Within DFT-PBEsol, CoW2 (Fm-3m, #225) (remark: without LO-TO splitting) is found to have an ω_max(Γ) of 188 cm-1. B2 PdCu (+2.4% biaxial strain in the (001) plane, other dimensions held) was studied in DFT-PBEsol (remark: without LO-TO splitting), where its ω_max(Γ) equals 202 cm-1. Within DFT-PBEsol, PbHgO2 (R-3m, #166) (on the lattice of BaHgO2) (remark: without LO-TO splitting) is found to have an ω_max(Γ) of 578 cm-1. GaAlN2 (R3m, #160) was studied in PET-OMAD-S (machine-learned potential) (remark: without LO-TO splitting), where its ω_max(Γ) equals 702 cm-1. Within DFT-PBEsol, hexagonal InGaO3 (at 3 GPa) (remark: without LO-TO splitting) is found to have an ω_max(Γ) of 665 cm-1. tungsten mononitride (P63/mmc, #194) was studied in DFT-PBEsol (remark: without LO-TO splitting), where its ω_max(Γ) equals 484 cm-1. CoNiSn2 (P4/mmm) was studied in DFT-PBEsol (remark: without LO-TO splitting), where its ω_max(Γ) equals 187 cm-1. Within PET-OMAD-S (machine-learned potential), zinc-blende aluminum phosphide (remark: without LO-TO splitting) is found to have an ω_max(Γ) of 431 cm-1. Experiment gives it a zone-centre TO phonon of 13.2 THz. Within DFT-PBEsol, fluorite-type mercuric fluoride (remark: without LO-TO splitting) is found to have an ω_max(Γ) of 231 cm-1. Within PET-OMAD-S (machine-learned potential), AlB2-type magnesium diboride (P6/mmm, #191) (remark: without LO-TO splitting) is found to have an ω_max(Γ) of 748 cm-1. Within PET-OMAD-S (machine-learned potential), TaNbC2 (P4/mmm, #123) (remark: without LO-TO splitting) is found to have an ω_max(Γ) of 606 cm-1. Within MACE-MPA-0 (machine-learned potential), NbWAlC (P63mc, #186) (remark: without LO-TO splitting) is found to have an ω_max(Γ) of 511 cm-1. Within PET-MAD-S 1.6 (machine-learned potential), MgZnO2 (R3m, #160) (+1.5% biaxial strain in the (0001) plane, other dimensions held) (remark: without LO-TO splitting) is found to have an ω_max(Γ) of 543 cm-1. zinc-blende AlAs (F-43m) (+1.5% uniaxial strain along [001]) was studied in SevenNet-0 (machine-learned potential) (remark: without LO-TO splitting), where its ω_max(Γ) equals 288 cm-1. As measured, unstrained AlAs (zinc blende, F-43m) has a highest zone-centre phonon of 363 cm⁻¹ (Raman). CsCl-type RuGa (-1% biaxial strain in the (110) plane) was studied in DFT (LDA) (remark: without LO-TO splitting), where its ω_max(Γ) equals 247 cm-1. TiWTaAl (F-43m, #216) (on the lattice of TiWMoAl) was studied in AM05 (remark: without LO-TO splitting), where its ω_max(Γ) equals 349 cm-1.